Simulation summary

When unstrained La3NbO7 (phase not stated) is measured, the band gap is 3.9 eV (powder). When La3NbO7 (space group Pnma) (+2.4% biaxial strain in the (100) plane) is calculated with GW (G0W0 from r²SCAN), the calculated bandgap is 4.81 eV. We ran PET-OMat-S (machine-learned potential) on MgTa2B6 (space group P6/mmm) and found that its average volume per atom is 9.2 Å³ per atom. When CrPt7 (space group I4/mmm) (uniaxial strain ∥ [001]: +3%, transverse dimensions constant) is calculated with r2SCAN meta-GGA, the mean nearest-neighbor separation is 2.771 Å, the shortest bond length from Cr to its first coordination sphere is 2.771 Å and the first-shell Cr bond distance (max.) is 2.771 Å. We ran PET-OMat-S (machine-learned potential) on BrCdPSr (space group R3m) and found that its elastic stiffness constant C44 is 13.34 GPa, its Voigt-Reuss-Hill Poisson ratio ν_VRH is 0.142, its polycrystalline P-wave velocity is 3.302 km s⁻¹, its v_t (polycrystal) is 2.134 km s⁻¹ and its Debye temperature Θ_D from the average sound velocity is 221.6 K. We ran SCAN0 on Co4P4Se3S (space group R3) (+3% biaxial strain in the (11-20) plane, other dimensions held) and found that its calculated direct gap E_g,dir is 3.023 eV. We ran r2SCAN meta-GGA on AuIn4Y5 (space group P4/mmm) and found that its formation enthalpy is -0.69 eV/atom. When unstrained C8H20Cu2I2N4S4 (P-1) is measured, the volume is 12.75 Å³/atom (296 K, diffraction). When C8H20Cu2I2N4S4 (space group P-1) (-0.75% biaxial strain in the (010) plane) is calculated with rVV10, the average volume per atom is 12.1 Å³ per atom. We ran DFT (PBEsol) on CdNa2S4Si (space group I-42m) (remark: without LO-TO splitting) and found that its highest Γ-point phonon frequency is 525 1/cm. When Al2MoTi3 (space group Cmmm) is calculated with r²SCAN+SOC, the DOS near E_F (about ±0.2 eV) is 0.364 states/eV per atom. When I3InMn (space group C2/m) is calculated with DFT (PBEsol) (remark: doubtful: it includes the strain energy of another functional's geometry), the formation enthalpy is -0.50 eV/atom. When BeZn3TeS3 (space group Amm2) is calculated with BEEF-vdW, the m_h* (harmonic average over directions) is 0.357 m0 and the median of the energy distribution of optical transitions is 5.708 eV. We ran r2SCAN meta-GGA on CdGaMgTi (space group Pmmm) ((010) plane strained biaxially by -0.5%) and found that its first-shell Ti bond distance (max.) is 2.984 Å and its ε_⊥ (normal to the (010) plane) is 0.388 %. We ran r²SCAN+D3(BJ) on C8H8N2O2 (space group C2/c) and found that its lowest zone-center optical phonon frequency (negative if imaginary) is 66.63 1/cm. As measured, unstrained CdS (sphalerite, F-43m) has a band gap of 2.42 eV (298 K). When cubic cadmium monosulfide (space group F-43m) (strained +0.75% in shear between [110] and [001]) is calculated with DD-RSH-CAM, the calculated bandgap is 2.58 eV. When PdV6W (space group I4/mmm) is calculated with r2SCAN meta-GGA, the ρ is 9.058 g cm⁻³, the mean nearest-neighbor separation is 2.576 Å, the a is 4.242 Å, the unit-cell parameter c is 12.14 Å and the average distance from the V site to its 14 nearest neighbors is 2.774 Å. When Al3Mo2 (space group I4/mmm) ((001) plane strained biaxially by +2.4%) is calculated with rSCAN, the DOS near E_F (about ±0.2 eV) is 0.451 states/eV per atom. We ran r2SCAN meta-GGA on AuCd4In2Ir (space group P-6m2) and found that its formation enthalpy is -0.15 eV/atom. When MgMnIr2 (space group R-3m) is calculated with CHGNet 0.3.0 (machine-learned potential), the average volume per atom is 14.3 Å³ per atom. When In2NbO8Ta (space group P2) ((010) plane strained biaxially by +1.2%) is calculated with GLLB-SC, the calculated direct gap E_g,dir is 5.928 eV. When C16H10ZnN4O2 (space group P-1) (pressure: 2 GPa) is calculated with r²SCAN+D3(BJ), the m_h* (harmonic average over directions) is 1.819 m0. We ran PBEsol+DMFT on Co7Ti (space group P-6m2) ((0001) plane strained biaxially by +1.5%) and found that its maximum long-time d-shell magnetic moment in the paramagnetic phase is 0.548 μB, its largest instantaneous d-shell magnetic moment is 1.617 μB and its quasi-particle mass in units of the bare band mass is 1.777. We ran BEEF-vdW on O3PdSr (space group P63/mmc) and found that its average volume per atom is 14.3 Å³ per atom. When Ge2Si7Sn5 (space group R3m) is calculated with HSE06 hybrid DFT, the calculated bandgap is 0.39 eV. When AlMg5Pt6 (space group Immm) is calculated with mBEEF (remark: doubtful: it includes the strain energy of another functional's geometry), the formation enthalpy is -1.03 eV/atom. When AlIr5 (space group P4/mmm) is calculated with PET-OMat-S (machine-learned potential) (remark: without LO-TO splitting), the highest Γ-point phonon frequency is 306 1/cm. We ran r2SCAN meta-GGA on CoFe2Pt3 (space group P2/m) and found that its a is 4.617 Å, its lattice parameter b is 2.711 Å, its unit-cell parameter c is 6.596 Å, its ρ is 15.21 g cm⁻³, its mean nearest-neighbor separation is 2.659 Å and its lattice angle β of the conventional cell is 92.03 °. We ran DFT (PBEsol) on ScZr5Co6 (space group Immm) (no spin) and found that its a is 4.429 Å, its lattice parameter b is 6.239 Å, its unit-cell parameter c is 13.28 Å, its ρ is 7.735 g cm⁻³ and its mean nearest-neighbor separation is 2.689 Å. When V2Re7 (space group P-3m1) (-2.4% biaxial strain in the (0001) plane) is calculated with LDA (VWN), the calculated bandgap is 0.00 eV. Measurements on unstrained ZnS (phase not stated) find a hole mass of 0.58 m_e (300 K, zincblende and wurtzite not distinguished). We ran optB88-vdW on 4H-zinc monosulfide (strained +3.6% in shear between [0001] and [1-100]) and found that its m_h* (harmonic average over directions) is 0.434 m0, its E_strained − E_unstrained is 2.038 meV atom⁻¹ and its stress in shear is 0.920 GPa. When MoS2Se2Te2W2 (space group P3m1) ((0001) plane strained biaxially by +3%) is calculated with SevenNet-0+D3(BJ) (machine-learned potential), the E_strained − E_unstrained is 24.33 meV atom⁻¹ and the mean in-plane stress (negative in compression) is 5.994 GPa. When FeH6NaRb2 (space group P-3m1) is calculated with PBEsol+SOC, the DOS near E_F (about ±0.2 eV) is 0.677 states/eV per atom, the max. atomic spin moment m_s is 1.099 μB and the maximum absolute local orbital moment is 0.235 μB. When Hf5Rh (space group C2/m) (at the lattice parameters of Ta5Rh) is calculated with r2SCAN meta-GGA, the calculated bandgap is 0.00 eV.